{"formula": "Al₃InP₃Sb", "sg": "#25", "case": "+3% (001) biaxial strain", "xc": "DFT (r2SCAN)", "remark": "without LO-TO splitting", "ω_max(Γ) [1/cm]": 406}
{"formula": "Cd2Zn3S3Se2", "sg": "R3m", "xc": "Stillinger-Weber (force field)", "remark": "without LO-TO splitting", "ω_max(Γ) [1/cm]": 446}
{"formula": "Y3Sc2GaN6", "sg": "P3m1", "xc": "DFT (PBEsol)", "remark": "without LO-TO splitting", "ω_max(Γ) [1/cm]": 604}
{"formula": "Ir₃Fe", "sg": "#139", "xc": "SevenNet-l3i5 (machine-learned potential)", "remark": "without LO-TO splitting", "ω_max(Γ) [1/cm]": 147}
{"formula": "Y6Zn4AlGa", "sg": "C2/m", "xc": "DFT (r2SCAN)", "remark": "without LO-TO splitting", "ω_max(Γ) [1/cm]": 250}
{"formula": "Pb₃GeS₃Se", "sg": "#47", "xc": "DFT (r2SCAN)", "remark": "without LO-TO splitting", "ω_max(Γ) [1/cm]": 204}
{"formula": "GaSnCsF₆", "sg": "#1", "case": "-2.4% [001] uniaxial strain", "xc": "PET-MAD-S 1.6+D3(BJ) (machine-learned potential)", "remark": "doubtful: this method may have relaxed the cell to another structure than the given one; without LO-TO splitting", "ω_max(Γ) [1/cm]": 569}
{"formula": "In₂CoSc₃", "sg": "#123", "xc": "MACE-MPA-0 (machine-learned potential)", "remark": "without LO-TO splitting", "ω_max(Γ) [1/cm]": 232}
{"formula": "SrTiO3", "sg": "P21/m", "case": "+1.5% uniaxial strain along [001]", "xc": "DFT (r2SCAN)", "remark": "without LO-TO splitting", "ω_max(Γ) [1/cm]": 843, "experiment": "unstrained SrTiO3 (cubic perovskite, Pm-3m): highest zone-centre phonon = 546 cm⁻¹ (earlier experimental reports)"}
{"formula": "In₅As₄Sb", "sg": "#44", "xc": "PET-OMAD-S (machine-learned potential)", "remark": "without LO-TO splitting", "ω_max(Γ) [1/cm]": 217}
{"formula": "AlCoSb", "sg": "#216", "xc": "DFT (PBEsol)", "remark": "without LO-TO splitting", "ω_max(Γ) [1/cm]": 267}
{"formula": "BaMgPH", "sg": "P63mc", "case": "-3% biaxial strain in the (0001) plane", "xc": "PET-OMAD-S+D3(BJ) (machine-learned potential)", "remark": "without LO-TO splitting", "ω_max(Γ) [1/cm]": 1192}
{"formula": "In₃AgAs₂S₂", "sg": "#115", "case": "P = 1.5 GPa", "xc": "DFT (LDA)", "remark": "without LO-TO splitting", "ω_max(Γ) [1/cm]": 300}
{"formula": "SrCa2LaNi", "sg": "P4/mmm", "xc": "hybrid DFT (HSE06)", "remark": "without LO-TO splitting", "ω_max(Γ) [1/cm]": 181}
{"formula": "In3Al2P4Sb", "sg": "Imm2", "xc": "DFT (r2SCAN)", "remark": "without LO-TO splitting", "ω_max(Γ) [1/cm]": 411}
{"formula": "InTi₄C₂P", "sg": "#187", "xc": "PET-OMat-S (machine-learned potential)", "remark": "without LO-TO splitting", "ω_max(Γ) [1/cm]": 590}